Within DFT (PBEsol), Y2Al2GeSi (Amm2) is found to have a lattice parameter a of 5.692 Å, a unit-cell edge length b of 4.008 Å, a c-axis length of 10.26 Å, a crystal density of 4.719 g/cm^3, an average nearest-neighbor distance ⟨d_NN⟩ of 2.742 Å and a shortest Ge–neighbor distance in the first coordination shell of 2.697 Å. Within DFT (PBE), In2Si2O7 (C2/m) is found to have a lattice parameter a of 6.720 Å, a unit-cell edge length b of 8.753 Å, a c-axis length of 4.765 Å, a crystal density of 4.835 g/cm^3, an average nearest-neighbor distance ⟨d_NN⟩ of 1.733 Å and a conventional-cell β of 102.9 degrees. Experimentally, it has a = 6.626, b = 8.604, c = 4.707 Å (single crystal, 300 K, single-crystal X-ray diffraction, on the paper's own axes) and a density of 5112 kg/m³. Ga5P2Bi3 (Imm2) (-4.5% biaxial strain in the (100) plane) was studied in DFT (PBE), where its lattice parameter a equals 4.410 Å, its unit-cell edge length b equals 20.67 Å, its c-axis length equals 5.755 Å, its crystal density equals 6.570 g/cm^3, its average nearest-neighbor distance ⟨d_NN⟩ equals 2.482 Å and its shortest Bi–neighbor distance in the first coordination shell equals 2.666 Å. Within DFT (PBEsol), a sheet of HfTaSn2S8 is found to have a lattice parameter a of 3.546 Å, a unit-cell edge length b of 12.80 Å, an average nearest-neighbor distance ⟨d_NN⟩ of 2.502 Å, a thickness between the outermost atoms of 3.020 Å, a shortest Hf–neighbor distance in the first coordination shell of 2.526 Å and a longest Hf–X distance (X = first-shell neighbor) of 2.567 Å.